{"compound": "Zr4GeC2As", "space_group": "P-6m2", "method": "DFT (r2SCAN)", "formation enthalpy [eV atom⁻¹]": -1.05}
{"compound": "CuWTi", "space_group": "P4/nmm", "method": "DFT (r2SCAN)", "calculated band gap [eV]": 0.00}
{"compound": "MgTi2Au3", "space_group": "P4/mmm", "method": "DFT (PBEsol)", "remark": "without LO-TO splitting", "ω_max(Γ) [cm-1]": 248}
{"compound": "Ti3Ge", "space_group": "Pm-3m", "method": "AM05", "remark": "doubtful", "mean Fermi speed [10⁵ m/s]": 2.227}
{"compound": "CuHf3", "space_group": "P4/mmm", "method": "DFT (LDA)", "cell volume per atom [Å³/atom]": 18.2}
{"compound": "PbMgS2", "space_group": "P63mc", "method": "rVV10", "lowest zone-center optical phonon frequency (negative if imaginary) [cm-1]": 19.31}
{"compound": "cobalt monogermanide", "space_group": "Pnma", "system": "under biaxial strain of -1% in the (010) plane", "method": "hybrid DFT (HSE06)", "cell volume per atom [Å³/atom]": 12.5}
{"compound": "indium mononitride", "space_group": "F-43m", "system": "uniaxial strain ∥ [111]: -2.4%", "method": "r2SCAN+D4", "energy relative to the unstrained structure [meV per atom]": 5.951, "uniaxial normal stress (compression negative) [GPa]": -4.963}
{"compound": "In4BrCl3", "space_group": "Cm", "method": "DFT (r2SCAN)", "formation enthalpy [eV atom⁻¹]": -0.94}
{"compound": "Al3Ga4InAs8", "space_group": "R3m", "method": "DFT (PBEsol)", "cell volume per atom [Å³/atom]": 23.4}
{"compound": "2H-vanadium(IV) telluride", "method": "r2SCAN+rVV10+SOC", "magnetization M [μB per atom]": 0.34}
{"compound": "calcium dioxide", "space_group": "Immm", "system": "under biaxial strain of -2.25% in the (100) plane", "method": "DFT (r2SCAN)", "remark": "without LO-TO splitting", "ω_max(Γ) [cm-1]": 898}
{"compound": "Li7Co", "space_group": "I4/mmm", "method": "MACE-MPA-0 (machine-learned potential)", "cell volume per atom [Å³/atom]": 17.0}
{"compound": "RuNi2Mo", "space_group": "P4/mmm", "method": "hybrid DFT (HSE06)", "bulk modulus B [GPa]": 271}
{"compound": "TlHGeF6", "space_group": "P1", "system": "cell parameters taken from TlHSnF6", "method": "DFT (LDA)", "calculated band gap [eV]": 4.89}
{"compound": "AgTlTe", "space_group": "Pnma", "method": "DFT (r2SCAN)", "lowest zone-center optical phonon frequency (negative if imaginary) [cm-1]": 21.84}
{"compound": "RhAlMo2", "space_group": "I4/mmm", "method": "hybrid DFT (HSE06)", "cell volume per atom [Å³/atom]": 14.5}
{"compound": "ZnKSb", "space_group": "F-43m", "method": "DFT (PBEsol)", "lowest zone-center optical phonon frequency (negative if imaginary) [cm-1]": 126.8}
{"compound": "Al4MgAs4Se", "space_group": "R3m", "method": "DFT (r2SCAN)", "cell volume per atom [Å³/atom]": 23.5}
{"compound": "C40 chromium disilicide", "space_group": "P6222", "system": "under biaxial strain of -0.5% in the (0001) plane", "method": "SCAN", "cell volume per atom [Å³/atom]": 11.5, "experimental value": "unstrained CrSi2 (P6422): volume = 12.02 Å³/atom (diffraction)"}
{"compound": "NbV2Si6", "space_group": "C222", "method": "hybrid DFT (HSE06)", "calculated band gap [eV]": 0.00}
{"compound": "AgPd3ZrHf", "space_group": "Imm2", "method": "DFT (r2SCAN)", "mass per unit volume [g cm⁻³]": 11.10, "avg. NN distance r_NN [Å]": 2.799, "lattice parameter a [Å]": 4.894, "length of lattice vector b [Å]": 4.894, "c-axis length [Å]": 17.41, "mean interatomic distance between hafnium and its 10 nearest neighbouring atoms [Å]": 2.851}
{"compound": "CuPtMo2", "space_group": "Pmm2", "method": "DFT (PBEsol)", "cell volume per atom [Å³/atom]": 14.2}
{"compound": "CaZnGe", "space_group": "P4/nmm", "system": "on the lattice of CaZnSn", "method": "DFT (LDA)", "electronic DOS in a window of about ±0.2 eV centered on the Fermi energy [states/eV per atom]": 0.236}